formula  space group  case  experimental value  method  remark  result
ordered Ta<sub>0.5</sub>Nb<sub>0.5</sub>P  R-3m, #166  -  -  PET-OMAD-S (machine-learned potential)  -  lowest optical phonon at the zone centre (negative if imaginary) -180.0 cm⁻¹
ReTiS4  P-6m2, hexagonal  -  -  PET-OMat-S (machine-learned potential)  doubtful: it includes the strain energy of another functional's geometry  formation energy -0.71 eV/atom
Ag<sub>6</sub>SiZn  Pmm2, #25  -  -  PET-OMat-S (machine-learned potential)  -  formation energy 0.05 eV/atom
CSi  Pmm2, #25  -  -  PET-MAD-S 1.6 (machine-learned potential)  -  lowest optical phonon at the zone centre (negative if imaginary) 203.5 cm⁻¹
HgZnSTe  R3m  -  -  GGA-PBE  -  formation energy -0.37 eV/atom
AlSb  Pm-3m  -  -  LDA  -  density of states within about 0.2 eV of the Fermi level 0.513 states/eV per atom
MnNi<sub>2</sub>P  Fm-3m, #225  -  -  LDA  -  net magnetic moment 0.97 μB/atom
S<sub>5</sub>SeW<sub>3</sub>  -  freestanding sheet  -  HSE  doubtful  ionization energy 5.83 eV
TiNbSi4  F222  +1.5% biaxial strain in the (100) plane  -  GGA-PBEsol  -  volume 14.4 Å³/atom
CdSSeZn  R3m, #160  +1% (0001) biaxial strain  -  GGA-PBEsol  -  energy relative to the unstrained cell 1.453 meV/atom; mean in-plane stress, positive in tension 0.985 GPa
orthorhombic-II O<sub>2</sub>Zr  -  -  O2Zr (P21/c): band gap 5.5 eV  HSE06@PBE  -  calculated band gap 4.78 eV
LiNbO<sub>3</sub>  C2/c, #15  -  LiNbO3 (trigonal 3m, R3c): density 4.64 g/cm³ (single crystal)  GGA-PBE  -  lattice constant a 5.626 Å; lattice constant b 8.845 Å; lattice constant c 9.961 Å; density 3.967 g/cm³; mean distance to the nearest neighbour 1.944 Å; β of the conventional cell 92.73 °
wurtzite AlN  P6<sub>3</sub>mc, #186  with the lattice vectors of GaN  unstrained AlN (wurtzite, P63mc): static permittivity 8.5 (300 K)  GGA-PBEsol  -  static dielectric constant 9.6
Mg<sub>2</sub>O<sub>8</sub>Ti<sub>3</sub>  P6<sub>3</sub>mc, #186  under uniaxial strain of +1.5% in the [0001] direction  -  GGA-PBE  -  calculated band gap 2.76 eV
Ba1 Ca1 O6 Ti2  No. 38  -1.5% biaxial strain in (001), no Poisson relaxation  -  r²SCAN  -  mean distance to the nearest neighbour 2.037 Å; shortest distance from Ba to its first shell of neighbours 2.748 Å; longest distance from Ba to its first shell of neighbours 2.861 Å
PbGePAs  R3m  -  -  LDA  -  mean electron effective mass 0.31 m_e
HfO<sub>6</sub>Sr<sub>2</sub>Zr  Amm2, #38  -  -  GGA-PBEsol  -  lowest optical phonon at the zone centre (negative if imaginary) 12.74 cm⁻¹
Mn<sub>2</sub>S<sub>3</sub>  R-3c, #167  -  -  rSCAN  not the ground state  net magnetic moment 1.60 μB/atom
trigonal Te  P3221  -0.8% biaxial strain in the (0001) plane  unstrained Te (hexagonal (trigonal symmetry), P3121): density 6.24 g/cm³ (298 K); unstrained Te (trigonal chain structure, P3121): a = 4.451, c = 5.926 Å (x-ray diffraction)  r2SCAN+D3(BJ)  -  lattice constant a 4.429 Å; lattice constant c 5.969 Å; density 6.268 g/cm³; mean distance to the nearest neighbour 2.858 Å; shortest distance from Te to its first shell of neighbours 2.858 Å; longest distance from Te to its first shell of neighbours 2.858 Å
Ge<sub>4</sub>Si<sub>3</sub>Ta  P-43m, #215  -  -  PET-OMat-S (machine-learned potential)  -  lowest optical phonon at the zone centre (negative if imaginary) 77.84 cm⁻¹
Ru3Nb3CN5  P4mm  -  -  r²SCAN  -  net magnetic moment 0.05 μB/atom
IrPdRe<sub>6</sub>  P-6m2, #187  -  -  SevenNet-l3i5 (machine-learned potential)  -  formation energy -0.15 eV/atom
GeMg<sub>2</sub>N<sub>4</sub>Sn  Pc, #7  +2% (001) biaxial strain  -  PBE+D3(BJ)  -  volume 13.3 Å³/atom
Pb2ZrTiO6  P4/mmm  at 2.5 GPa  -  HSE  -  calculated smallest direct gap 2.879 eV
AlKTe<sub>2</sub>  Amm2, #38  -  -  SevenNet-0 (machine-learned potential)  doubtful: it includes the strain energy of another functional's geometry  formation energy -0.53 eV/atom
AlBN<sub>2</sub>  R3m, #160  +2% (0001) biaxial strain  -  LDA  -  hole mass (harmonic mean over directions) 0.688 m_e; energy relative to the unstrained cell 11.63 meV/atom; mean in-plane stress, positive in tension 11.22 GPa
GaN<sub>5</sub>Sr<sub>6</sub>  P6<sub>3</sub>/mcm, #193  -  -  PBEsol+D3  -  calculated band gap 0.54 eV
wurtzite InP  P6<sub>3</sub>mc, #186  -1% (0001) biaxial strain  -  Vashishta (force field)  -  lowest optical phonon at the zone centre (negative if imaginary) 76.73 cm⁻¹
Co<sub>2</sub>Ta  Fd-3m, #227  biaxially strained by +1% in the (111) plane, cell otherwise fixed  -  r²SCAN  -  density of states within about 0.2 eV of the Fermi level 0.781 states/eV per atom; spin polarisation near the Fermi level 21.38 %; largest spin moment on one atom 1.484 μB
ordered AlTe<sub>0.5</sub>Se<sub>0.5</sub>  R3m, #160  -  -  revPBE+D3(BJ)  -  mean electron effective mass 0.37 m_e
MgPbS<sub>2</sub>  I4/mcm, #140  -  -  GGA-PBE  -  formation energy -0.83 eV/atom
ordered Ge<sub>0.375</sub>Si<sub>0.625</sub>  Cm, #8  +1.5% (100) biaxial strain  -  r²SCAN  -  longest distance from Si to its first shell of neighbours 2.479 Å; strain normal to the (100) plane -0.791 %